Crystal & Symmetry & System & Theory & Remark & Result & measured \\
\hline
cubic ReO3 & No. 221 & oxygen-site nitrogen, 1 in 24 & PBEsol & - & lattice constant a 3.769 Å; average bond length at the dopant site (2 nearest neighbors) 1.844 Å; volume change per atom 0.131 % & - \\
Ti2Ta3Nb2C7 & No. 160 & - & PBEsol & - & lattice constant a 3.119 Å; cell parameter along the c axis 53.33 Å & - \\
In6PAs5 & No. 156 & arsenic-site carbon (site 2 of 5), 1 in 20 & r2SCAN & - & lattice constant a 4.261 Å; cell parameter along the c axis 20.89 Å; average bond length at the dopant site (4 nearest neighbors) 2.244 Å; volume change per atom -2.262 % & - \\
GeSi2 & No. 164 & under -1.2% of biaxial strain in the (0001) plane ({111} on the underlying cubic axes) & PBEsol & - & lattice constant a 3.854 Å; cell parameter along the c axis 9.580 Å & - \\
PtNiCuAl3 & No. 160 & aluminum-site tin (next to 3 Al, 3 Cu, 3 Ni and 1 Pt), 1 in 12 & r2SCAN & - & lattice constant a 4.058 Å; cell parameter along the c axis 20.28 Å; average bond length at the dopant site (10 nearest neighbors) 2.760 Å; volume change per atom 1.838 % & - \\
NaC & I41/acd & - & PBEsol & - & lattice constant a 6.718 Å; cell parameter along the c axis 12.50 Å & a = 6.757, c = 12.701 Å (diffraction) \\
RhRu2 & No. 164 & - & PBE & - & lattice constant a 2.697 Å; cell parameter along the c axis 6.617 Å; ρ_calc 12.16 g/cm^3; mean distance to the closest neighbouring atom 2.656 Å; minimum interatomic distance 2.635 Å & - \\
InGa2P3 & No. 8 & gallium-site zinc (site 1 of 4), 12.5% Zn & PBEsol & - & lattice constant a 14.65 Å; b-axis length 3.893 Å; cell parameter along the c axis 9.463 Å; average bond length at the dopant site (4 nearest neighbors) 2.353 Å; volume change per atom -0.514 % & - \\
CsP4F13 & No. 82 & - & PBE & doubtful & lattice constant a 10.05 Å & - \\
ordered In0.4Al0.6P0.8As0.2 & No. 160 & - & r2SCAN & - & lattice constant a 4.019 Å; cell parameter along the c axis 49.23 Å & - \\
rock-salt AlAs & No. 225 & aluminum-site zinc, 6.25% Zn & PBEsol & - & lattice constant a 5.250 Å; average bond length at the dopant site (6 nearest neighbors) 2.651 Å; volume change per atom -0.145 % & - \\
Ba2SrTi3O9 & No. 38 & barium-site lanthanum (site 1 of 2), 1 in 4 & PBEsol & - & lattice constant a 3.939 Å; b-axis length 5.580 Å; cell parameter along the c axis 16.72 Å; average bond length at the dopant site (12 nearest neighbors) 2.728 Å; volume change per atom -1.921 % & - \\
GeSi3 & P3m1 & - & r2SCAN & - & lattice constant a 3.883 Å; cell parameter along the c axis 19.01 Å & - \\
MoB4 & No. 71 & - & PBEsol & - & lattice constant a 2.942 Å; b-axis length 4.953 Å; cell parameter along the c axis 5.760 Å & - \\
Ge5Si & No. 8 & germanium-site boron (next to 2 Ge and 2 Si), under +1% of biaxial strain in the (001) plane, 1 in 25 & PBEsol & - & lattice constant a 6.780 Å; b-axis length 12.09 Å; cell parameter along the c axis 4.036 Å; average bond length at the dopant site (4 nearest neighbors) 2.119 Å; volume change per atom -2.177 % & - \\
InAlNSb & No. 156 & - & PBEsol & - & lattice constant a 3.874 Å; cell parameter along the c axis 6.554 Å & - \\